{"formula": "ZnSiN2", "sg": "R3m", "xc": "r²SCAN", "theoretical bandgap energy [eV]": 0.92}
{"formula": "cubic perovskite CoCaO3", "xc": "GGA-PBEsol", "remark": "doubtful", "net magnetization [μB/atom]": 0.49}
{"formula": "orthorhombic Ni7Mn2Fe3", "sg": "No. 47", "xc": "GGA-PBE", "net magnetization [μB/atom]": 1.58}
{"formula": "monoclinic NiZrSi4", "sg": "No. 13", "xc": "GGA-PBEsol", "formation enthalpy [eV/atom]": -0.32}
{"formula": "hexagonal SiSn", "sg": "No. 194", "xc": "GGA-PBE", "formation enthalpy [eV/atom]": 0.40}
{"formula": "orthorhombic Sn2CuAg5", "sg": "No. 25", "case": "under uniaxial strain of +1.2% in the [100] direction", "xc": "WC", "average DOS within approximately ±0.2 eV of the Fermi level [states/eV per atom]": 0.276}
{"formula": "monoclinic Sn4GeSi7", "sg": "No. 6", "case": "-3% (001) biaxial strain, out-of-plane dimension fixed", "xc": "GGA-PBE", "remark": "doubtful: the gap is so narrow that the bands may be crossed or inverted", "theoretical direct band gap [eV]": 0.198}
{"formula": "rhombohedral potassium yttrium tetrafluoride", "sg": "No. 166", "xc": "GGA-PBEsol", "lowest q = 0 optical phonon frequency ν_opt (minus sign if imaginary) [cm^-1]": 90.06, "average ε∞": 2.237, "static refractive index n(0) averaged over directions": 1.496, "refractive index difference ne − no": 0.007}
{"formula": "orthorhombic Al6MoNb", "sg": "No. 65", "xc": "WC+SOC", "average DOS within approximately ±0.2 eV of the Fermi level [states/eV per atom]": 0.404}
{"formula": "hexagonal barium metagermanate", "sg": "No. 194", "xc": "GGA-PBEsol", "theoretical bandgap energy [eV]": 3.65}
{"formula": "Janus SnSSe", "sg": "P3m1", "case": "P3m1 order with 50% unlike pairs", "xc": "r2SCAN+D3(BJ)", "theoretical bandgap energy [eV]": 1.23, "lab value": "SnSSe (alloy, P-3m1): band gap = 1.59 eV (nanostructure, diffuse reflectance)"}
{"formula": "rhombohedral Hg2SSe", "sg": "No. 166", "xc": "GGA-PBE", "lowest q = 0 optical phonon frequency ν_opt (minus sign if imaginary) [cm^-1]": -108.6}